DFT results

Experimentally, Fe3Al (D03, Fm-3m) has an ordered moment of 2.14 μB (for Fe, the other Fe site, not Fe1). With HISS, we obtain for Fe3Al (I4/mmm, tetragonal) a maximum site-projected spin moment of 3.012 μ_B.
Experiment gives NpN (Fm-3m) an ordered moment of 1.4 μB (polycrystal, for Np). Calculations on NpN (Fm-3m, cubic) with HISS (remark: doubtful: the cells may be in different spin or electronic states, so their differences needn't come from the stated change) yield a maximum site-projected spin moment of 2.812 μ_B.
With r2SCAN+rVV10, we obtain for CuPbF6 (P-1) a maximum site-projected spin moment of 0.807 μ_B.
With vdW-DF-cx, we obtain for the (11-20) RbMnVBr6 surface (P312, trigonal) (10.0 Å film) a maximum site-projected spin moment of 4.631 μ_B.
Calculations on the (110) surface of NaBa2RuO6 (Fm-3m) (5.8 Å film) with HISS yield a maximum site-projected spin moment of 0.563 μ_B.
Calculations on NdB3O6 (C2/c) with DFT-HSE06 yield a maximum site-projected spin moment of 2.901 μ_B.
With DFT-HSE06, we obtain for As(Se) in Cs2CaSe2 (C2/c, monoclinic) (1 in 12) (remark: doubtful: two programs disagree under PBEsol) a maximum site-projected spin moment of 0.564 μ_B.
Calculations on the (100) GdAlO3 perovskite surface (10.6 Å film) with DFT-PBEsol yield a maximum site-projected spin moment of 6.869 μ_B.
With BEEF-vdW, we obtain for O substituting for N (1-fold site) in LiN3 (R-3m) (1 in 24) (remark: doubtful: the cell's symmetry or starting geometry may have kept it from a lower structure) a maximum site-projected spin moment of 0.340 μ_B.
Calculations on Br substituting for O (site 5 of 5) in beta-V2O5 (P21/m) (1 in 20) with r2SCAN+D3(BJ) (remark: doubtful: differences from other cells or methods may come from unequal k-meshes, smearings or other settings) yield a maximum site-projected spin moment of 0.231 μ_B.
With r2SCAN+rVV10, we obtain for the (11-20) SrNiTeO6 surface (P312, trigonal) (5.0 Å film) a maximum site-projected spin moment of 0.939 μ_B.
Calculations on the (110) surface of Hf2ZrCo3 (P4/mmm) (8.8 Å film) with HSE12s (remark: doubtful) yield a maximum site-projected spin moment of 1.829 μ_B.
Calculations on Mn2CoO6 (P-31m, trigonal) with r2SCAN-L yield a maximum site-projected spin moment of 2.760 μ_B.
Calculations on CaCr2HfO6 (R3, rhombohedral) with WC yield a maximum site-projected spin moment of 2.639 μ_B.
Calculations on Sb(Te) in Ca2TeCl2 (P-3m1, trigonal) (1 in 6) with HLE17 yield a maximum site-projected spin moment of 0.288 μ_B.
Calculations on Ta2VO6 (C2/m, monoclinic) with rev-vdW-DF2+U+SOC yield a maximum site-projected spin moment of 2.712 μ_B and a maximum absolute local orbital moment of 0.052 μ_B.
Calculations on Cr4AgZnTe2Se6 (R3m, rhombohedral) with HISS yield a maximum site-projected spin moment of 3.252 μ_B.
Calculations on Sr3Gd4O9 (R3, rhombohedral) with DFT-r2SCAN yield a maximum site-projected spin moment of 6.763 μ_B.
Calculations on Ag4BC23F20 (Imm2, orthorhombic) with r2SCAN+D3(BJ) yield a maximum site-projected spin moment of 0.135 μ_B.
With DFT-PBEsol, we obtain for the (11-20) ilmenite NiTiO3 surface (7.5 Å film) (remark: not the ground state) a maximum site-projected spin moment of 1.515 μ_B.
With r2SCAN+rVV10, we obtain for MnPt3O8 (R-3m, rhombohedral) (remark: not the ground state) a maximum site-projected spin moment of 2.781 μ_B and a directionally averaged hole effective mass (harmonic mean) of 7.111 m0.
Calculations on the (010) ZnVO3 surface (Cmcm, orthorhombic) (5.1 Å film) with PBEsol+U+SOC yield a maximum site-projected spin moment of 1.063 μ_B and a maximum absolute local orbital moment of 0.009 μ_B.
Calculations on the (11-20) surface of NiPtO3 (R-3) (10.3 Å film) with HISS (remark: not the ground state) yield a maximum site-projected spin moment of 1.750 μ_B.
With DFT-r2SCAN, we obtain for the (001) Cd2CuP2O8 surface (P-1, triclinic) (6.5 Å film) a maximum site-projected spin moment of 0.692 μ_B.